DFT results

MACE-MPA-0 (machine-learned potential) gives Li₂H₂SeO₅ (P2₁) an E_f of -1.48 eV per atom. In experiments on it, the formation enthalpy is -1419 kJ/mol (298.15 K, National Bureau of Standards evaluation of thermochemical measurements).

PBEsol gives the (100) surface of FeB-type TiSi (Pnma) (6.5 Å film) (remark: doubtful: it includes the strain energy of another functional's geometry) a surface energy σ of 2.50 J/m2.

r2SCAN+rVV10 gives PbBr2 (P3m1) a unit cell dimension a of 4.409 Å and a c of 18.78 Å.

PBEsol predicts that the (11-20) face of TlScS₂ (P6₃/mmc) (t_film = 5.6 Å) has a VBM depth below vacuum of 4.49 eV.

PBE predicts that the (11-20) face of ordered Sn₀.₅Ge₀.₅ (R-3m) (film thickness: 8.5 Å, termination: H) has an electron affinity (EA) of 3.69 eV.

r2SCAN gives Cd3Hg2S4Se (R3m) a direction-averaged hole mass mh (harmonic mean) of 0.178 m_e.

PBE predicts that BiInCs₂Br₅Cl (I4mm) has a mean atomic volume of 42.0 Å³/atom.

GFN1-xTB (tight binding) gives a v_Se⁰ center (site 3 of 7) in ordered WSe₁.₇₅Te₀.₂₅ (Cm) (24 atoms per supercell) a computed E_LUMO − E_HOMO of 0.022 eV.

r2SCAN+D3(BJ) predicts that a sheet of YCl (R-3m) (3 layers) has a work function φ of 4.65 eV.

r2SCAN gives the (111) face of bcc Mo (t_film = 6.3 Å) a work function φ of 3.94 eV. In the lab, it shows a work function of 4.3 eV (single crystal, (111) face, thermionic emission).

r2SCAN gives the (010) face of RuWO₄ (Cmmm) (t_film = 6.8 Å) (remark: doubtful: it includes the strain energy of another functional's geometry) a surface energy σ of 1.26 J/m2.

revTPSS predicts that CrMo₃CN₃ (P3m1) has a density of electronic states g(E) within roughly 0.4 eV on either side of the Fermi level of 0.455 states/eV per atom.

PET-OMat-S (machine-learned potential) predicts that a v_S⁰ center in ordered HgS₀.₅Te₀.₅ (P6₃mc) (vs. pure elements, 32 atoms/cell) has a ΔEf of 0.73 eV.

PBE gives a Te_Zn⁰ center (site 3 of 3) in ordered Hg₀.₅Zn₀.₅Te (P3m1) (36 atoms per supercell) (remark: doubtful) a total spin magnetic moment of the cell of 0.124 μB and a largest on-site spin moment of 0.031 μB.

SevenNet-0 (machine-learned potential) gives SnAlAu₂ (P-6m2) (remark: doubtful: it relaxed to a cell whose proportions differ from the given one's by over 8%) a lowest zone-centre optic mode frequency (negative when imaginary) of 41.83 cm⁻¹.

PBEsol predicts that the (010) face of TaVO₄ (Cmmm) (t_film = 6.7 Å) has a magnetic moment of 0.33 Bohr magnetons per atom.

EAM (force field) gives the (010) face of WTa (Imma) (t_film = 4.6 Å) a surface energy σ of 2.23 J/m2.

PBE predicts that the (110) surface of FePd3 (Pmmm) (8.9 Å film) has a surface energy σ of 1.40 J/m2.

PBE0@PBE predicts that a Si_Ge center (4-fold site) in γ-Ge₃N₄ (Fd-3m) (1 out of 12) has a computed widest DOS gap near the Fermi level EF of 3.951 eV and a computed E_LUMO − E_HOMO of 3.951 eV.

Stillinger-Weber (force field) gives ordered Cd₀.₅Zn₀.₅Te₀.₂₅Se₀.₇₅ (Fmm2) a mean atomic volume of 26.6 Å³/atom.

LDA predicts that the (100) face of rutile VO₂ (P4₂/mnm) (t_film = 4.6 Å) (remark: doubtful) has a work function φ of 5.70 eV. In experiments on VO2 (P21/c), the work function is 4.81 eV.

PBEsol gives the (110) surface of orthorhombic tridymite (SiO2) (C2221) (13.1 Å film) an average nearest-neighbour interatomic distance of 1.590 Å, a film thickness (nucleus to nucleus) of 11.78 Å and a minimum distance between any two atoms of 1.538 Å.

r2SCAN predicts that the (111) face of CaF₂ (Fm-3m) (t_film = 15.6 Å) (remark: doubtful: it includes the strain energy of another functional's geometry) has a surface energy σ of 0.48 J/m2. In the lab, it shows a surface energy of 0.45 J/m² (single crystal, (111) face, low temperature, cleavage).

r2SCAN predicts that a (11-20) film of YKF₄ (~8 Å thick, indexed on the ordered crystal's axes, outermost K replaced by Cs) has an electron affinity (EA) of 0.56 eV.